Simulation summary

At the HSE06 level, MnGa3 (space group P42/mnm) shows a largest local magnetic moment (spin contribution) of 1.477 μB. As measured, KMnF3 (Pnma) has an ordered moment of 4.8 μB (for Mn, 10 K, neutron powder diffraction). At the PBEsol level, KMnF3 (space group Pnma) (remark: not the ground state) shows a largest local magnetic moment (spin contribution) of 4.349 μB. At the PBEsol level, a neutral missing H atom (v_H) (site 2 of 2) in CsH4AlO2F4 (space group C2/c) (24-atom cell) (remark: doubtful: differences from other cells or methods may come from unequal k-meshes, smearings or other settings) shows a largest local magnetic moment (spin contribution) of 0.372 μB. According to GAM, manganese(II) fluorosulfate (space group P-3) has a largest local magnetic moment (spin contribution) of 4.613 μB. Experimentally, FeNb2O6 (Pbcn) has an ordered moment of 3.87 μB (for Fe, 4.2 K). At the PBEsol level, iron(II) niobate (space group C2/m) shows a largest local magnetic moment (spin contribution) of 3.333 μB. At the EV93 level, SrB2MnO6 (space group R-3) shows a largest local magnetic moment (spin contribution) of 2.820 μB. At the r2SCAN level, Ba2LaRuS2O4 (space group I4/mmm) (remark: not the ground state) shows a largest local magnetic moment (spin contribution) of 1.693 μB. At the HISS level, a (10-10)-oriented film of Ba2TiMnSe6 (about 12 Å thick) (remark: not the ground state) shows a largest local magnetic moment (spin contribution) of 3.713 μB. According to HSE06, neutral interstitial O (O_i) in CoPd6Zn (space group P4/mmm) (32-atom cell) has a largest local magnetic moment (spin contribution) of 2.585 μB. According to r2SCAN, the InCrO2(11-20) surface (space group R-3m) (6.0 Å film) has a largest local magnetic moment (spin contribution) of 2.571 μB. According to PBEsol, the NpRu2Si2(100) surface (space group I4/mmm) (6.2 Å film) (remark: doubtful: the result may have an error that comes from the set-up or the analysis) has a largest local magnetic moment (spin contribution) of 3.597 μB. At the HISS level, a neutral H interstitial in RbVOBr4 (space group C2) (28-atom cell) (remark: doubtful: differences from other cells or methods may come from unequal k-meshes, smearings or other settings) shows a largest local magnetic moment (spin contribution) of 0.867 μB. Measurements on FeAsO4 (P21/c) find an ordered moment of 4.01 μB (for Fe, 4.2 K, time-of-flight neutron powder diffraction). According to r2SCAN, ferric arsenate (space group C2) has a largest local magnetic moment (spin contribution) of 3.893 μB. At the r2SCAN level, Mn2Cr3FeO8 (space group R-3m) shows a largest local magnetic moment (spin contribution) of 4.058 μB. At the r2SCAN level, Ge substituting for O in Li2O (space group Fm-3m) (1 in 16) (remark: doubtful: two programs disagree under PBEsol) shows a largest local magnetic moment (spin contribution) of 0.702 μB. According to vdW-DF2, the (001) surface of Cs2VF4 (space group I4/mmm) (14.6 Å film) (remark: not the ground state; doubtful: the k-mesh, or the interpolation on it, may be too coarse) has a largest local magnetic moment (spin contribution) of 2.626 μB. At the rVV10+SOC level, a sheet of CrSeBr (space group Pmmn) (1 layer) shows a largest local magnetic moment (spin contribution) of 2.960 μB and a maximum magnitude of the site-projected orbital moment of 0.007 μB. At the r2SCAN level, Cr2Si2O7 (space group C2/m) (remark: not the ground state) shows a largest local magnetic moment (spin contribution) of 2.598 μB. At the SOGGA level, the (010) surface of Cr2O3 (space group Immm) (7.7 Å film) (remark: not the ground state) shows a largest local magnetic moment (spin contribution) of 2.886 μB. At the r2SCAN level, Cs2RbCrF6 (space group Fm-3m) shows a largest local magnetic moment (spin contribution) of 2.552 μB. At the r2SCAN level, neodymium oxybromide (space group P4/nmm) shows a largest local magnetic moment (spin contribution) of 2.890 μB. According to HSE06, Nb substituting for Al in wurtzite AlN (space group P63mc) (1 in 24) (remark: doubtful: differences from other cells or methods may come from unequal k-meshes, smearings or other settings) has a largest local magnetic moment (spin contribution) of 0.994 μB. According to HISS, the BaNbRhO6(11-20) surface (space group P312) (7.9 Å film) has a largest local magnetic moment (spin contribution) of 0.415 μB. At the HSEsol level, the Ga2MnWO8(100) surface (space group Cmmm) (9.5 Å film) shows a largest local magnetic moment (spin contribution) of 3.538 μB.